- In3AlSb4 (Cm), ordered Cm structure with 42% unlike-atom pairs: r²SCAN average volume per atom 33.7 Å3/atom
- Hf6CoBi2 (P-62m), biaxially strained by +3% in the (0001) plane: GGA-PBE unit-cell parameter a 8.100 Å, c 3.515 Å, volumetric mass density 12.87 g cm⁻³, average nearest-neighbour interatomic distance 2.855 Å, minimum first-shell distance around Hf 2.588 Å, strain along the (0001) plane normal -3.170 %; vs measured: unstrained Hf6CoBi2 (P-62m): a = 7.778, c = 3.626 Å (polycrystal, powder XRD)
- La2Y2Si3 (P-6m2): DFT-LDA E_form -0.34 eV per atom
- KCr3As5O19 (Cm): r²SCAN magnetic moment per atom 0.21 μB per atom
- CoTi2O4 (Fd-3m): optB88-vdW electronic density of states near the Fermi level (within about 0.4 eV) 0.693 states/eV per atom, electron spin polarization in an energy window around E_F -63.88 %, largest on-site spin moment 2.150 μB
- Ga5AlAs6 (P3m1): PET-OMat-S (machine-learned potential) B_0 60 GPa
- GaAl2P3 (P3m1): GFN1-xTB (tight binding) B_0 64 GPa
- ZnSiO3 (Imm2), under uniaxial strain of -2% in the [010] direction: GGA-PBE unit-cell parameter a 2.785 Å, b lattice parameter 10.80 Å, c 5.945 Å, volumetric mass density 5.253 g cm⁻³, average nearest-neighbour interatomic distance 1.843 Å, minimum first-shell distance around Zn 1.998 Å; vs measured: unstrained ZnSiO3 (amorphous): density = 3.86 g/cm³ (glass)
- Rb2MgZnF6 (P4/mmm), biaxially strained by -0.75% in the (001) plane: HSE06@PBE calculated lowest direct band-gap energy E_dir 8.259 eV
- MoO2Br2, ultrathin sheet, biaxial in-plane strain ε = +0.5%: GGA-PBE (remark: doubtful) d_max from Mo to its first coordination shell 1.752 Å
- AlInCu2 (P2/m): GGA-PBE average volume per atom 16.3 Å3/atom
- alpha-LiAlO2, under uniaxial strain of -1% in the [0001] direction: r²SCAN minimum optical phonon frequency ω_min at the Γ point (imaginary modes negative) 270.0 cm-1, average high-frequency dielectric constant 2.914